According to DFT-PBEsol, Co₂GeSi [P2₁] has a cell volume per atom of 11.3 A^3/atom. According to PET-OMat-S (machine-learned potential), Cu₂NiMo₂Ru₃ [C222] has an incompressibility of 234 GPa. According to DFT-PBEsol, In5BN3P3 [Cm] has a DOS within ~0.4 eV of EF of 0.135 states/eV per atom. According to DFT-PBEsol, Cu₂YLaSb₄ [P4mm] (ε_[100] = +1.2%, uniaxial) has a DOS within ~0.2 eV of EF of 0.321 states/eV per atom, an elastic strain energy of 0.996 meV/atom and an applied uniaxial stress (σ > 0 for tension) of 1.004 GPa. According to DFT-PBEsol, NaN3 [C2/m] (at 1.5 GPa) has a lattice parameter a of 5.950 Å, a lattice parameter b of 3.599 Å, a c-axis length of 5.108 Å, a theoretical density of 2.030 g/cc, an avg. NN distance rNN of 1.488 Å and a smallest first-neighbour distance of sodium of 2.410 Å. As measured, NaN3 (C2/m) has a = 6.211, b = 3.658, c = 5.323 Å (on the paper's own axes). As measured, NaN3 (hexagonal, R-3m) at ambient pressure has a density of 1.853 g/cm³. At the HSEsol level, Al₂GaB₃As₆ [P3m1] shows a computed Eg (direct) of 0.879 eV. According to DFT-r2SCAN, IrRu₃ [Pmm2] (biaxially strained by +1.5% in the (010) plane) has a longest Ir–neighbour distance in the first coordination sphere of 2.760 Å and an out-of-plane strain normal to (010) of -0.807 %. According to PET-OMat-S (machine-learned potential), LuNaO₂ [I4₁/amd] (biaxially strained by +1.5% in the (001) plane) has a cell volume per atom of 13.1 A^3/atom. At the mBJ level, Ge₂Si₅ [Cm] (at 3 GPa) shows a computed Eg (direct) of 1.273 eV. According to PET-OMAD-S (machine-learned potential), Pt₄GeSi₃ [Pm] (ε_[100] = -2%, uniaxial) has an elastic strain energy of 2.146 meV/atom and an applied uniaxial stress (σ > 0 for tension) of -2.324 GPa. According to HSEsol, Bi2FeAlO6 [P4/mmm] (remark: doubtful) has a maximum local spin moment of 0.855 μB. At the DFT-PBEsol level, Ta2V3CN4 [Cm] (on the lattice of Ta2Nb3CN4) shows an avg. NN distance rNN of 2.173 Å and a mean distance d_avg of the 6 nearest atoms from the V site of 2.210 Å.